DFT results

At the PBEsol level, Hf3Zr3O2 (P312) (2 + 2 superlattice) shows a volume of 17.0 Å3/atom.

According to PBE, cubic Laves phase Ni₂Hf has a volume of 13.8 Å3/atom. Measurements on it find a volume of 13.72 Å³/atom (diffraction).

According to PBEsol, Zr₂SrBaO₆ (P4/mmm) (remark: doubtful) has a volume of 14.3 Å3/atom.

According to PBEsol, Y₂AuAgO₄ (P-6m2) has a volume of 16.2 Å3/atom.

At the PET-OMat-S+D3(BJ) (machine-learned potential) level, AlBNAs (P-6m2) shows a volume of 14.9 Å3/atom.

At the PBEsol level, CsSnIClBr (Pmm2) (2 + 2 superlattice) shows a volume of 40.1 Å3/atom.

According to PBE, Co₂Fe (P-6m2) has a volume of 11.1 Å3/atom.

At the Stillinger-Weber (force field) level, ordered HgS₀.₅Se₀.₅ (P-4m2) shows a volume of 26.6 Å3/atom.

At the PBEsol level, LaGe₂ (P6/mmm) shows a volume of 23.2 Å3/atom.

According to SevenNet-0 (machine-learned potential), Fe₂PtNi (P4/mmm) (superlattice, 4/4 stacking) has a volume of 12.7 Å3/atom.

At the PBE level, CaH₂ (Fm-3m) shows a volume of 13.5 Å3/atom. Measurements on CaH2 (Pnma) find a volume of 12.23 Å³/atom (293 K, diffraction).

At the PBE level, Pd₃Pt₂ (Immm) shows a volume of 15.4 Å3/atom.

At the PBEsol level, ScLuLa₆ (Pmm2) (superlattice, 1/1 stacking) shows a volume of 32.3 Å3/atom.

At the PBE level, ScYO₃ (P6₃/mmc) shows a volume of 13.8 Å3/atom.

According to PET-OMat-S+D3(BJ) (machine-learned potential), V₂Cs₂I₃Br₃ (P-3m1) (superlattice, 2/2 stacking) (remark: not the ground state) has a volume of 35.2 Å3/atom.

According to PBEsol, kesterite SnZnCu₂S₄ has a volume of 19.4 Å3/atom. In the lab, it shows a volume of 20.02 Å³/atom (293 K, diffraction).

According to PET-OMat-S (machine-learned potential), Ni₂PtPdCo (Pc) (superlattice, 2/2 stacking) has a volume of 12.9 Å3/atom.

At the MACE-MPA-0 (machine-learned potential) level, GaAlNAs (P3m1) shows a volume of 16.2 Å3/atom.

At the PBEsol level, Ti2CoRuPt2Cu2 (Pmmm) (2 + 2 superlattice) shows a volume of 13.1 Å3/atom.

According to AM05, TaLiNCl (P-6m2) has a volume of 13.6 Å3/atom.

At the MACE-MPA-0 (machine-learned potential) level, Sr₂SeSO₆ (Pm) (superlattice, 1/1 stacking) shows a volume of 15.5 Å3/atom.

At the PBE level, SnC (P63mc) shows a volume of 16.4 Å3/atom.

According to MACE-MPA-0 (machine-learned potential), GaSbAl₂N₂As₂ (P3m1) (superlattice, 1/1 stacking) has a volume of 18.7 Å3/atom.

According to rev-vdW-DF2, PdBr₂ (C2/c) has a volume of 27.3 Å3/atom. Measurements on it find a volume of 27.39 Å³/atom (diffraction).

According to PBE, NbTaY₂O₈ (P1) (superlattice, 1/1 stacking) has a volume of 12.1 Å3/atom.

At the PBE level, ZrHfCN (P-6m2) (superlattice, 4/4 stacking) shows a volume of 12.4 Å3/atom.

At the PBE level, Ti₂ZrHfGe₄ (Pmm2) (superlattice, 1/1 stacking) shows a volume of 17.9 Å3/atom.

At the PBE level, MnZnS₂ (P3m1) shows a volume of 21.3 Å3/atom.

At the LDA level, PtNiSiGe (P21) (2 + 2 superlattice) shows a volume of 13.8 Å3/atom.

According to PBEsol, Pb₄GeCSn₂ (P-4m2) (superlattice, 2/2 stacking) has a volume of 31.0 Å3/atom.

According to PBE+D3(BJ), MoTiSe₂S₂ (P-6m2) (superlattice, 2/2 stacking) has a volume of 19.0 Å3/atom.

According to PBE, Ni₂BaAsP (Cmmm) (superlattice, 1/1 stacking) has a volume of 19.7 Å3/atom.